| Crystal | Space group | Case | Functional | Result | experiment |
|---|---|---|---|---|---|
| TlCu3Se2 | C2/m, #12 | +3% biaxial strain parallel to (001) | HSE | unit cell dimension a 15.70 Å; cell length b 4.128 Å; c-axis lattice parameter 8.326 Å; density 7.379 g/cc; average distance from each atom to its closest neighbor 2.573 Å; shortest Se–neighbor distance in the first coordination shell 2.402 Å | - |
| MgZn3S4 | P3m1, #156 | - | GGA-PBEsol | unit cell dimension a 3.832 Å; c-axis lattice parameter 12.59 Å; density 3.615 g/cc; average distance from each atom to its closest neighbor 2.333 Å | - |
| WSbBi | I4/mmm | +0.8% uniaxial strain along [001] | r2SCAN+rVV10 | unit cell dimension a 3.238 Å; c-axis lattice parameter 29.56 Å; density 11.03 g/cc; average distance from each atom to its closest neighbor 2.879 Å; shortest Sb–neighbor distance in the first coordination shell 2.942 Å; longest Sb–X distance (X = first-shell neighbor) 3.238 Å | - |
| B3N2As | R32, #155 | -0.75% biaxial strain parallel to (0001) | r2SCAN+rVV10 | unit cell dimension a 4.382 Å; c-axis lattice parameter 28.39 Å; density 2.857 g/cc; average distance from each atom to its closest neighbor 1.541 Å; shortest N–neighbor distance in the first coordination shell 1.426 Å; longest N–X distance (X = first-shell neighbor) 1.461 Å | - |
| TiNiAgAl | F-43m | - | r²SCAN | unit cell dimension a 6.120 Å; density 6.995 g/cc; average distance from each atom to its closest neighbor 2.650 Å | - |
| Sr2Cu2O5 | Pbam, #55 | under uniaxial strain of -2.4% in the [100] direction | r²SCAN | unit cell dimension a 5.347 Å; cell length b 10.96 Å; c-axis lattice parameter 3.728 Å; density 5.814 g/cc; average distance from each atom to its closest neighbor 2.022 Å; shortest Cu–neighbor distance in the first coordination shell 1.830 Å | Sr2Cu2O5 (Pbam): a = 5.424, b = 10.837, c = 3.731 Å (powder X-ray diffraction, on the paper's own axes) |
| Ba3Ga2Ge2 | Immm | +1.2% biaxial strain in the (001) plane | r²SCAN | unit cell dimension a 4.388 Å; cell length b 5.147 Å; c-axis lattice parameter 19.64 Å; density 5.215 g/cc; average distance from each atom to its closest neighbor 2.957 Å; shortest Ge–neighbor distance in the first coordination shell 2.608 Å | - |
| Sr3BiO6 | R-3, #148 | - | r²SCAN | unit cell dimension a 6.222 Å; c-axis lattice parameter 14.80 Å; density 5.700 g/cc; average distance from each atom to its closest neighbor 2.215 Å; shortest Bi–neighbor distance in the first coordination shell 2.102 Å; longest Bi–X distance (X = first-shell neighbor) 2.102 Å | - |
| LiEuGe2 | Pnma, #62 | - | PBE+U | unit cell dimension a 8.145 Å; cell length b 4.009 Å; c-axis lattice parameter 11.07 Å | a = 8.073, b = 3.973, c = 11.01 Å (200 K, diffraction, on the paper's own axes) |
| In2Al5As4Sb3 | R3m | +1.5% uniaxial strain along [0001] | r²SCAN | unit cell dimension a 4.232 Å; c-axis lattice parameter 74.14 Å; density 4.459 g/cc; average distance from each atom to its closest neighbor 2.554 Å; shortest Sb–neighbor distance in the first coordination shell 2.635 Å; longest Sb–X distance (X = first-shell neighbor) 2.836 Å | - |
| Sn4GeSi3 | Amm2, #38 | - | r²SCAN | unit cell dimension a 4.272 Å; cell length b 8.495 Å; c-axis lattice parameter 12.11 Å; density 4.776 g/cc; average distance from each atom to its closest neighbor 2.529 Å | - |
| MnCo3Ga2 | P-3m1, #164 | at a pressure of 3 GPa | r²SCAN | unit cell dimension a 4.006 Å; c-axis lattice parameter 9.842 Å; density 9.012 g/cc; average distance from each atom to its closest neighbor 2.422 Å; shortest Mn–neighbor distance in the first coordination shell 2.440 Å; longest Mn–X distance (X = first-shell neighbor) 2.508 Å | - |